First-principles data

Within rVV10, C18H4Cl4As4S4 (P-1) (at 1 GPa) is found to have a lowest optical phonon frequency at Γ (imaginary shown as negative) of 38.84 cm^-1.

Within revM06, ordered Mg0.5Cd0.25Zn0.25Se (I-42m) is found to have a calculated minimum vertical band gap of 4.155 eV.

Ni3PdPtMn5 (Amm2) was studied in r2SCAN, where its atomic volume equals 13.6 Å³/atom.

Within SevenNet-l3i5 (machine-learned potential), LiZr4TiGe4 (P4/m) is found to have an isotropic shear modulus μ (Hill approximation) of 50.76 GPa, a Young's modulus (Voigt–Reuss–Hill average) of 132.6 GPa, a second-order elastic constant C11 of 162.0 GPa, a second-order elastic constant C12 of 75.62 GPa, a second-order elastic constant C13 of 93.32 GPa and a second-order elastic constant C33 of 184.2 GPa.

GaIn6N7 (R3) was studied in PBEsol, where its calculated VBM–CBM gap equals 0.00 eV.

Within OFR2, alpha-VSr2O4 (I4/mmm) (-1% biaxial strain in the (100) plane) is found to have a density of states within about 0.2 eV of the Fermi energy of 0.323 states/eV per atom, a spin polarization ratio near the Fermi energy of 85.13 % and a largest atomic spin magnetic moment of 0.839 μ_B.

Within MACE-MPA-0 (machine-learned potential), dibarium diphosphate (C2/m) is found to have a lowest optical phonon frequency at Γ (imaginary shown as negative) of -44.10 cm^-1.

NaNCO (R3m) (+2.4% biaxial strain in the (0001) plane) was studied in SevenNet-0 (machine-learned potential), where its atomic volume equals 15.3 Å³/atom. Experimentally, unstrained NaNCO (R3m) has a volume of 13.93 Å³/atom (diffraction).

AlNaS2 (P-3m1) was studied in LDA, where its atomic volume equals 17.3 Å³/atom.

C16H8S3 (P212121) was studied in LDA, where its ΔEf equals 0.05 eV/atom.

CdMnSe2 (Cm) was studied in r2SCAN, where its ΔEf equals -0.84 eV/atom.

Within r2SCAN, Co2LaSiN (Cmcm) (on the lattice of LaMn2SiN) is found to have a density of states within about 0.2 eV of the Fermi energy of 0.631 states/eV per atom and a spin polarization ratio near the Fermi energy of -20.50 %.

Within SG4, InSnBi (Fddd) (remark: doubtful: it includes the strain energy of another functional's geometry) is found to have a ΔEf of 0.01 eV/atom.

Al8Mn4U (I4/mmm) was studied in LDA (remark: doubtful), where its atomic volume equals 13.8 Å³/atom. Measurements on Al8Mn4U (I4/mmm) find a volume of 15.17 Å³/atom (diffraction).

Within PET-OMat-S (machine-learned potential), Ir2CoMgB (P4/mmm) is found to have a second-order elastic constant C44 of 61.57 GPa, a Poisson's ratio from the Hill-averaged bulk and shear moduli of 0.263, a longitudinal wave velocity of the polycrystalline aggregate of 5.079 km/s, a polycrystalline transverse sound velocity of 2.881 km/s and a θD from elastic constants of 403.7 K.

Within HSE06, CdI2-type iron dibromide (spins parallel) (remark: doubtful: the run may have ended in a false, metastable or unconverged electronic or spin state) is found to have a density of states within about 0.4 eV of the Fermi energy of 0.523 states/eV per atom and a spin polarization ratio near the Fermi energy of -100 %.

Within HSE06, AgCuHgSnSe4 (Aem2) is found to have a density of states within about 0.4 eV of the Fermi energy of 0.092 states/eV per atom.

Within HSE06, Au2In3P5 (P4/mmm) (remark: doubtful: it includes the strain energy of another functional's geometry) is found to have a ΔEf of 0.22 eV/atom.

InPd5Zr4 (P4/mmm) was studied in r2SCAN+D3(BJ), where its density of states within about 0.2 eV of the Fermi energy equals 0.916 states/eV per atom.

triclinic magnesium pyrovanadate was studied in r2SCAN, where its atomic volume equals 12.1 Å³/atom. When it is measured, the volume is 12.13 Å³/atom (diffraction).

Within r2SCAN, AlInO3 (R3c) (-1.5% biaxial strain in the (0001) plane) is found to have a lowest optical phonon frequency at Γ (imaginary shown as negative) of 155.6 cm^-1, an average electronic part of the relative permittivity of 3.793, a polarization-averaged long-wavelength refractive index of 1.948 and a birefringence Δn (ne − no) of -0.050.

Within HSE06, La3B2C2As2 (C2/m) (remark: doubtful: it includes the strain energy of another functional's geometry) is found to have a ΔEf of -0.62 eV/atom.

CaO6Cl2 (C2/c) was studied in HSE06, where its calculated VBM–CBM gap equals 6.66 eV.

C18H10Cl2O2S2 (P-1) was studied in r2SCAN+D3(BJ) (remark: without LO-TO splitting), where its highest phonon wavenumber at q = 0 (without LO–TO splitting) equals 3213 cm^-1.

Within SOGGA, Ag2GeS3 (Cc) (remark: doubtful: it includes the strain energy of another functional's geometry) is found to have an energy relative to the ordered Imm2 structure of -16.41 meV per atom.

Ni2Co3 (P-3m1) was studied in EAM (force field), where its atomic volume equals 11.1 Å³/atom.

NbY3O7 (Pnma) was studied in HSE12, where its calculated minimum vertical band gap equals 5.009 eV.

CrTeO6 (P4/mmm) was studied in CHGNet 0.3.0 (machine-learned potential), where its atomic volume equals 13.4 Å³/atom.

CoPb2TeO6 (R-3) (+3.6% uniaxial strain along [0001]) was studied in HSE12s, where its largest atomic spin magnetic moment equals 2.795 μ_B. As measured, unstrained CoPb2TeO6 (monoclinic ordered double perovskite, P21/c) has an ordered moment of 2.43 μB (for Co, 5 K, neutron powder diffraction).

Within rMS-RPBEl, PdBa2Te (R-3m) is found to have an electron band mass of 0.30 mₑ.

Within BEEF-vdW, ZnPbSSe (P63mc) is found to have an electron band mass of 0.45 mₑ.

Within PET-OMAD-S (machine-learned potential), ordered Mo0.5W0.5S3 (P4mm) is found to have a lowest optical phonon frequency at Γ (imaginary shown as negative) of -90.11 cm^-1.